At the r2SCAN meta-GGA level, Ga7As4Sb3 (space group R3, No. 146) shows a formation enthalpy of -0.34 eV per atom.
At the DFT (PBEsol) level, Co3GaAl2In (space group C2/m, No. 12) (ε_biax = -4.5% in the (001) plane) shows a net magnetization of 0.10 μ_B/atom.
According to MS1, PtNi2Ga (space group I-4m2, No. 119) (remark: doubtful: it includes the strain energy of another functional's geometry) has a formation enthalpy of -0.38 eV per atom.
At the r2SCAN+D3(BJ) level, ZrHf2Se6 (space group P-31m, No. 162) shows a volume of 25.2 Å^3/atom.
According to r2SCAN+D3(BJ), C4N5S3 (space group P-1, No. 2) (ε_biax = +2% in the (100) plane) has a density of states N(E) averaged over approximately EF ± 0.4 eV of 0.179 states/eV per atom, an E(ε) − E(0) of 0.891 meV atom⁻¹ and a mean in-plane normal stress in the tension-positive convention of 0.535 GPa.
According to HSE06 hybrid DFT, CsYHgSe3 (space group Cmcm, No. 63) (under uniaxial strain of +1.5% in the [010] direction, other dimensions fixed) has a calculated smallest direct gap of 2.342 eV, an E(ε) − E(0) of 0.608 meV atom⁻¹ and a σ_uniaxial (tensile > 0) of 0.441 GPa. In experiments on unstrained CsYHgSe3 (Cmcm), the band gap is 2.54 eV (single crystal, (001) face, single-crystal optical absorption).
According to HSE06 hybrid DFT, GaAl3P4 (space group Pmm2) has a calculated energy band gap of 2.29 eV.
At the HSE06 hybrid DFT level, CuInSe2 (space group R-3m) shows a density of states N(E) averaged over approximately EF ± 0.4 eV of 0.313 states/eV per atom.
According to DFT (PBEsol), a sheet of BiSbSe3 has an IP of 5.56 eV.
At the r2SCAN meta-GGA level, RuIr2AgCu4 (space group R-3m, No. 166) shows a theoretical density of 13.39 g/cc, a ⟨dNN⟩ of 2.543 Å, a unit-cell parameter a of 4.203 Å, a c lattice constant of 20.60 Å and a mean bond length between the Ir site and its 14 nearest neighbours of 2.746 Å.
At the rMS-RPBEl level, Ir2CuAl4 (space group R-3m, No. 166) (remark: doubtful: it includes the strain energy of another functional's geometry) shows a formation enthalpy of -0.71 eV per atom.
According to HSE06 hybrid DFT, MgTiAu4 (space group Cmmm, No. 65) has a calculated energy band gap of 0.00 eV.
According to r2SCAN+D3(BJ), C4Cl3CoO4Ge (space group R3, No. 146) (in the unit cell of C4Cl3CoO4Si) has an elastic stiffness constant C33 of 28.75 GPa, an elastic stiffness constant C44 of 5.33 GPa and a ν (Hill average) of 0.314.
At the SevenNet-0 (machine-learned potential) level, Co4Ni5 (space group I4/mmm) shows a formation enthalpy of 0.03 eV per atom.
At the PET-OMat-S (machine-learned potential) level, HfCoIn5 (space group P4/mmm, No. 123) (remark: without LO-TO splitting) shows a highest optical phonon frequency at Γ of 195 cm⁻¹.
According to WC, Hf3TaN (space group Pm-3m, No. 221) has a density of states N(E) averaged over approximately EF ± 0.2 eV of 0.555 states/eV per atom.
According to OFR2, MnCu4In (space group F-43m) (spins parallel) has a net magnetization of 0.68 μ_B/atom.
According to r2SCAN meta-GGA, Pt2Ge3 (space group P63/mmc, No. 194) has a theoretical density of 11.37 g/cc, a ⟨dNN⟩ of 2.550 Å, a unit-cell parameter a of 4.058 Å, a c lattice constant of 12.46 Å and a first-shell ⟨d⟩ at the Ge site of 2.609 Å.
According to SevenNet-l3i5 (machine-learned potential), Cd5MgS3Se3 (space group P3m1, No. 156) has a lowest zone-centre optic mode frequency (negative when imaginary) of 23.51 cm⁻¹.
According to r2SCAN+D3(BJ), SiAs (space group R3m, No. 160) (in the unit cell of SiP) has a ⟨dNN⟩ of 2.316 Å and a mean bond length between the As site and its 3 nearest neighbours of 2.316 Å.
According to PET-OMAD-S (machine-learned potential), Ir7Sn (space group Fm-3m, No. 225) has a bulk modulus K of 296 GPa.
According to r2SCAN meta-GGA, Ga4Al3N3As4 (space group Imm2, No. 44) has a theoretical density of 4.905 g/cc, a ⟨dNN⟩ of 2.188 Å, a unit-cell parameter a of 3.669 Å, a cell length b of 3.677 Å, a c lattice constant of 35.20 Å and a mean bond length between the N site and its 4 nearest neighbours of 2.054 Å.
At the DFT (PBEsol) level, Pb3CdSSe3 (space group Imm2, No. 44) (under uniaxial strain of +2% in the [100] direction, other dimensions fixed) shows an electron effective mass m* of 0.17 m_e.
At the SevenNet-l3i5 (machine-learned potential) level, ZrMoNi2Ge4 (space group P4mm) (remark: doubtful: it relaxed to a cell whose proportions differ from the given one's by over 8%; without LO-TO splitting) shows a highest optical phonon frequency at Γ of 275 cm⁻¹.